{"formula": "ordered MgS0.8Te0.2", "sg": "R3m", "xc": "PET-MAD-S 1.6 (machine-learned potential)", "elastic constant C44 [GPa]": 17.33, "Poisson's ratio (Hill average)": 0.335, "longitudinal speed of sound in a polycrystal [km/s]": 5.540, "transverse speed of sound in a polycrystal [km/s]": 2.763, "elastic Debye temperature [K]": 317.3}
{"formula": "CoAuAl", "sg": "P3m1", "xc": "EAM (force field)", "remark": "doubtful: it relaxed to a cell whose proportions differ from the given one's by over 8%", "elastic constant C44 [GPa]": 36.13, "Poisson's ratio (Hill average)": 0.365, "longitudinal speed of sound in a polycrystal [km/s]": 4.315, "transverse speed of sound in a polycrystal [km/s]": 1.992, "elastic Debye temperature [K]": 270.7}
{"formula": "Na4BaS2Br2", "sg": "P4/mmm", "xc": "DFT (PBEsol)", "remark": "doubtful: the cell is unstable against strain in DFT", "elastic constant C44 [GPa]": 4.72, "Poisson's ratio (Hill average)": 0.346, "longitudinal speed of sound in a polycrystal [km/s]": 3.422, "transverse speed of sound in a polycrystal [km/s]": 1.659, "elastic Debye temperature [K]": 176.5}
{"formula": "ThSbSe", "sg": "P4/nmm", "case": "constrained to the ThSbTe lattice", "xc": "SevenNet-0 (machine-learned potential)", "elastic constant C44 [GPa]": 18.81, "Poisson's ratio (Hill average)": 0.344, "longitudinal speed of sound in a polycrystal [km/s]": 3.008, "transverse speed of sound in a polycrystal [km/s]": 1.468, "elastic Debye temperature [K]": 157.7}
{"formula": "Cr", "sg": "Im-3m", "experimental value": "C44 = 99 GPa (bcc, 298 K), Poisson's ratio = 0.21 (293 K), longitudinal speed of sound = 6850 m/s, or 6.85 km/s (A2 (bcc), 323 K), transverse speed of sound = 4.01 km/s, Debye temperature = 630 K (low-temperature value)", "xc": "DFT (PBE)", "remark": "doubtful", "elastic constant C44 [GPa]": 103.7, "Poisson's ratio (Hill average)": 0.288, "longitudinal speed of sound in a polycrystal [km/s]": 7.599, "transverse speed of sound in a polycrystal [km/s]": 4.146, "elastic Debye temperature [K]": 608.8}
{"formula": "La2CoIn8", "sg": "P4/mmm", "xc": "PET-OMat-S (machine-learned potential)", "elastic constant C44 [GPa]": 29.41, "Poisson's ratio (Hill average)": 0.270, "longitudinal speed of sound in a polycrystal [km/s]": 3.603, "transverse speed of sound in a polycrystal [km/s]": 2.023, "elastic Debye temperature [K]": 228.3}
{"formula": "Fe", "sg": "Fm-3m", "experimental value": "Fe (Im-3m): longitudinal speed of sound = 5.97 km/s (polycrystal, 300 K, inelastic X-ray scattering), transverse speed of sound = 3224 m/s, or 3.224 km/s (293 K); Fe (bcc, Im-3m): Poisson's ratio = 0.291; Fe (phase not stated): Debye temperature = 467 K (calorimetric, approximate high-temperature limit)", "xc": "r2SCAN meta-GGA", "remark": "doubtful", "elastic constant C44 [GPa]": 270.2, "Poisson's ratio (Hill average)": 0.255, "longitudinal speed of sound in a polycrystal [km/s]": 7.758, "transverse speed of sound in a polycrystal [km/s]": 4.452, "elastic Debye temperature [K]": 684.9}
{"formula": "MnWPAs", "sg": "P3m1", "xc": "MACE-MPA-0 (machine-learned potential)", "remark": "not the ground state", "elastic constant C44 [GPa]": 168.4, "Poisson's ratio (Hill average)": 0.256, "longitudinal speed of sound in a polycrystal [km/s]": 5.494, "transverse speed of sound in a polycrystal [km/s]": 3.145, "elastic Debye temperature [K]": 429.4}
{"formula": "ordered Mg0.2Zn0.8O", "sg": "I-4", "xc": "rigid-ion Morse (force field)", "elastic constant C44 [GPa]": 66.46}
{"formula": "Sc2GaAlO6", "sg": "R3", "xc": "SevenNet-l3i5 (machine-learned potential)", "elastic constant C44 [GPa]": 77.86, "Poisson's ratio (Hill average)": 0.303, "longitudinal speed of sound in a polycrystal [km/s]": 8.281, "transverse speed of sound in a polycrystal [km/s]": 4.399, "elastic Debye temperature [K]": 664.9}
{"formula": "CuPt-ordered GaP0.5As0.5", "case": "constrained to the Al2PAs lattice", "xc": "GFN1-xTB (tight binding)", "elastic constant C44 [GPa]": 33.63, "Poisson's ratio (Hill average)": 0.319, "longitudinal speed of sound in a polycrystal [km/s]": 5.481, "transverse speed of sound in a polycrystal [km/s]": 2.825, "elastic Debye temperature [K]": 338.9}
{"formula": "CdIn2SnO6", "sg": "P-6m2", "xc": "MACE-MPA-0 (machine-learned potential)", "elastic constant C44 [GPa]": 34.29, "Poisson's ratio (Hill average)": 0.414}
{"formula": "MgAg6Cl8", "sg": "Fm-3m", "xc": "DFT (PBEsol)", "elastic constant C44 [GPa]": 5.98}
{"formula": "ScInN2", "sg": "P4/mmm", "xc": "SevenNet-l3i5+D3(BJ) (machine-learned potential)", "elastic constant C44 [GPa]": 93.09}
{"formula": "NaLaSbI", "sg": "P4/mmm", "xc": "DFT (PBE)", "elastic constant C44 [GPa]": 11.17, "Poisson's ratio (Hill average)": 0.267, "longitudinal speed of sound in a polycrystal [km/s]": 3.452, "transverse speed of sound in a polycrystal [km/s]": 1.947, "elastic Debye temperature [K]": 197.0}
{"formula": "TiN", "experimental value": "C44 = 163 GPa (cubic), Poisson's ratio = 0.25, longitudinal speed of sound = 9.4 km/s (Brillouin scattering), transverse speed of sound = 5.72 km/s (Brillouin scattering), Debye temperature = 636 K (B1, calorimetric, computed per mole of metal atoms only, low-temperature specific heat)", "xc": "DFT (PBE)", "elastic constant C44 [GPa]": 168.1, "Poisson's ratio (Hill average)": 0.223, "longitudinal speed of sound in a polycrystal [km/s]": 9.957, "transverse speed of sound in a polycrystal [km/s]": 5.945, "elastic Debye temperature [K]": 922.2}